La3NiGa [Pmc21]
functional: r2SCAN meta-GGA
computed band gap: 0.0 eV

Ga2Mg [P6/mmm, No. 191]
functional: r2SCAN meta-GGA
shear modulus: 13 GPa
Young's modulus: 36 GPa

Fe3Ta2Ge (20-23) surface [P63/mmc, No. 194]
functional: r2SCAN meta-GGA
surface energy: 2.7 J/m2

Ruddlesden–Popper Sr3Ti2O7 [I4/mmm]
functional: r2SCAN+rVV10
volume: 13 Å³/atom
experiment: volume = 12.92 Å³/atom (diffraction)

BiLi7O6 [R3, No. 146]
functional: r2SCANh
net magnetic moment: 0.0 μB/atom

Sn4Pd2Ni [C2/m, No. 12]
functional: r2SCAN with the coupling to phonons
Sommerfeld coefficient γ in r2SCAN: 6.81 mJ/(mol K²)

orthorhombic TiY2O5
functional: r2SCAN+rVV10
static dielectric constant: 14

pyrite-type MgSe2 [Pa-3, No. 205]
functional: r2SCAN+rVV10
formation energy: -1.0 eV/atom

CaP2 [I4122, No. 98]
functional: HSE06 hybrid DFT
computed least direct gap: 0.98 eV

VNbGeC (10-12) surface [P-3m1, No. 164]
functional: r2SCAN meta-GGA
work function: 3.8 eV

LiBO2 [I-42d]
functional: HSE06, of the electrons alone, at long wavelengths
birefringence: 0.017
refractive index: 1.666

Ga2Co3Ta (0001) surface [P-3m1, No. 164]
functional: DFT (PBEsol)
surface energy: 1.8 J/m2

AgMgInS3 [Cm]
functional: r2SCAN+rVV10
volume: 24 Å³/atom

Fe8TaZr3 [R3m, No. 160]
functional: r2SCAN+DMFT at 600 K with a fixed double counting
daylight transmittance of a metal's 10 nm film by DMFT: 14 %
paramagnet's gap in DMFT's optics: 0.0 eV
weight of the conductivity under 0.5 eV by DMFT, as a share of the bands': 93 %
absorption coefficient at 5000 nm by DMFT: 28.6 per μm
reflectance at 5000 nm by DMFT: 84 %
solar absorptance of a flat surface by DMFT: 32.9 %

TlAgCd2Se4 [Cm], (11-1) surface
functional: r2SCAN+rVV10
surface energy: 0.4 J/m2

beta-Si3N4
functional: r2SCAN meta-GGA
density: 3.20 g/cm³
energy above competing phases: -500 meV/atom
cohesive energy: 6.02 eV/atom
experiment: density = 3.194 g/cm³ (β, theoretical density from lattice constants); Si3N4 (α, P31c): cohesive energy = 3993.2 kJ/mol

Ti2CdO5 [Cmcm, No. 63]
functional: r2SCAN, of the electrons alone, at long wavelengths
refractive index: 1.943
birefringence: 0.029

Nb2BC [Cmcm, No. 63]
functional: phonons alone in r2SCAN, at 300 K
mean free path of electrons at 300 K: 5.4 nm
phonon-limited resistivity at 300 K: 28.71 μΩ cm

MnCrF5 [C2/c], temperature: 300
functional: Boltzmann equation in the hybrid HSE06
mean width of the phonons, as a share of their frequency, at 300 K by the Boltzmann equation in HSE06: 6.78 %
share of the lattice thermal conductivity that is tunnelling between modes at 300 K by the Boltzmann equation in HSE06: 28.51 %

Fe4AlGe [P3m1], double counting: fixed, bands: r2scan, kelvin: 600
functional: r2SCAN+DMFT at 600 K with a fixed double counting
resistivity's change with a tenth of the assumed scattering rate: 9 %
paramagnet's power factor at 600 K by DMFT: 1.0 μW/(cm K²)
paramagnet's electronic thermal conductivity at 600 K by DMFT: 9.2 W/(m K)

TiCuSn [P63mc], (11-24) surface
functional: r2SCAN+rVV10
surface energy: 1.6 J/m2

Ta2Ti3C4 [C2/m, No. 12]
functional: r2SCAN meta-GGA
bulk modulus: 234 GPa

AlLiRb2F6 [Fm-3m, No. 225]
functional: r2SCAN meta-GGA
computed least direct gap: 8.66 eV

Ga4Ni2Er3 [P-6, No. 174]
functional: linear response in PBEsol
electron-phonon coupling λ: 0.38

Ni2Hf3Si3 (010) surface [Cmcm, No. 63], treated as non-magnetic
functional: r2SCAN meta-GGA
work function: 3.5 eV

NbHf2C3 [Immm, No. 71], spin-orbit: if heavy
functional: the Boltzmann equation for a metal (on r2SCAN's electron-phonon coupling, with PBEsol's spin-orbit correction)
phonon-limited resistivity at 300 K: 21.40 μΩ cm
phonon-limited resistivity at 300 K along the best direction in r2SCAN, with any correction for spin-orbit coupling: 20.15 μΩ cm
ratio of the highest to the lowest resistivity by direction in r2SCAN, with any correction for spin-orbit coupling: 1.19
mean free path of electrons at 300 K in r2SCAN, with any correction for spin-orbit coupling: 6.3 nm
Drude lifetime of the electrons at 300 K in r2SCAN, with any correction for spin-orbit coupling: 8.0 fs
resistivity at 300 K of a square wire 8 nm wide in r2SCAN, with any correction for spin-orbit coupling: 27.6 μΩ cm

Sc2Ni2Zn [P4/m]
functional: r2SCAN meta-GGA
net magnetic moment: 0.0 μB/atom

AlGdCaO4 [I4mm, No. 107]
functional: r2SCAN meta-GGA
shear modulus: 111 GPa
Young's modulus: 276 GPa

BaTeS3 (101) surface [Pnma, No. 62]
functional: r2SCAN+rVV10
surface energy: 0.4 J/m2

Mg2ScO3 [Immm]
functional: linear response in r2SCAN
electron-phonon coupling λ: 0.40

HfZr2C2 [C2/m], spin-orbit: if heavy
functional: the Boltzmann equation for a metal (on r2SCAN's electron-phonon coupling, with PBEsol's spin-orbit correction)
phonon-limited resistivity at 300 K in r2SCAN, with any correction for spin-orbit coupling: 22.32 μΩ cm
phonon-limited resistivity at 300 K along the best direction in r2SCAN, with any correction for spin-orbit coupling: 18.32 μΩ cm
ratio of the highest to the lowest resistivity by direction in r2SCAN, with any correction for spin-orbit coupling: 1.74
mean free path of electrons at 300 K in r2SCAN, with any correction for spin-orbit coupling: 8.5 nm
Drude lifetime of the electrons at 300 K in r2SCAN, with any correction for spin-orbit coupling: 17.5 fs
resistivity at 300 K of a square wire 8 nm wide in r2SCAN, with any correction for spin-orbit coupling: 34.6 μΩ cm

BiIn3Te2 [I4/mmm]
functional: the Boltzmann equation for a metal (on r2SCAN's electron-phonon coupling, with PBEsol's spin-orbit correction)
mean free path of electrons at 300 K in r2SCAN, with any correction for spin-orbit coupling: 6.7 nm
phonon-limited resistivity at 300 K in r2SCAN, with any correction for spin-orbit coupling: 29.90 μΩ cm
resistivity at 300 K of a square wire 8 nm wide in r2SCAN, with any correction for spin-orbit coupling: 41.3 μΩ cm
Drude lifetime of the electrons at 300 K in r2SCAN, with any correction for spin-orbit coupling: 5.9 fs
ratio of the highest to the lowest resistivity by direction in r2SCAN, with any correction for spin-orbit coupling: 1.78
phonon-limited resistivity at 300 K along the best direction in r2SCAN, with any correction for spin-orbit coupling: 25.52 μΩ cm